Computed values

compound & space group & case & method & remark & result & observed \\
\hline
ZnCd₅Te₆ (zinc cadmium telluride) & P31m, trigonal & - & r²SCAN & - & atomic volume 34.1 Å³/atom & - \\
Ca₂In₃As₃ (calcium indium arsenide) & P4mm, tetragonal & - & GGA-PBEsol & - & atomic volume 23.1 Å³/atom & - \\
FeRu & P4/nmm & - & GGA-PBEsol & - & formation energy from the elements 0.11 eV/atom & - \\
RbCuMnN₂ (rubidium copper manganese nitride) & P4̄m2, tetragonal & - & GGA-PBE & - & calculated VBM–CBM gap 0.00 eV & - \\
H₄PF & P6₃mc, hexagonal & - & GGA-PBE & - & theoretical density 0.920 g/cm^3; mean nearest-neighbour (NN) spacing 1.493 Å; lattice parameter along the a axis 5.182 Å; length of lattice vector c 8.382 Å; average distance from the P site to its 4 nearest neighbors 1.450 Å & - \\
MgCd3Se4 & Amm2 & on the lattice of MgCd3S4 & HSE06@PBE & - & calculated VBM–CBM gap 2.08 eV & - \\
Zr₂FeBiTe₂ (zirconium iron bismuth telluride) & P4̄m2, tetragonal & -1.5% biaxial strain in the (001) plane & GGA-PBEsol & - & calculated VBM–CBM gap 0.00 eV & - \\
BaSnHf2O6 & P4/mmm & - & LAK & - & atomic volume 14.5 Å³/atom & - \\
GaIn2BN4 & Pm & - & r²SCAN & - & directionally averaged hole effective mass (harmonic mean) 0.330 mₑ & - \\
Na2PtH4 & I4/mmm & - & GGA-PBEsol & - & theoretical density 4.547 g/cm^3; mean nearest-neighbour (NN) spacing 1.888 Å; lattice parameter along the a axis 5.190 Å; length of lattice vector c 6.646 Å; average distance from the Na site to its 8 nearest neighbors 2.482 Å & a = 5.274, c = 6.788 Å (powder diffraction) \\
Sn₂Pb₂SeTe₃ & Pmmm, orthorhombic & - & r²SCAN & - & lattice parameter along the a axis 4.495 Å; cell length b 6.391 Å; length of lattice vector c 8.998 Å; theoretical density 7.154 g/cm^3; mean nearest-neighbour (NN) spacing 3.150 Å & - \\
InGaSe₂ (indium gallium selenide) & - & 2D form & HSE & - & calculated VBM–CBM gap 2.26 eV & - \\
tetragonal PbTiO3 & P4mm & - & GGA-PBE & doubtful & extraordinary minus ordinary refractive index -0.067 & - \\
CsCl-type MgAu & - & - & EAM (force field) & without LO-TO splitting & top zone-centre optical mode 255 cm-1 & - \\
Mn3FeSn2O8 & C2/m & - & PBE+U & - & formation energy from the elements -1.94 eV/atom & - \\
BaCdF₄ (barium cadmium fluoride) & P4/mmm, tetragonal & - & r²SCAN & doubtful & directionally averaged hole effective mass (harmonic mean) 2.923 mₑ & - \\